Calculated properties

WZ AlAs by r2SCAN+D4 → atomic volume 22.7 Å^3/atom [measured: AlAs (F-43m): volume 22.67 Å³/atom (diffraction)]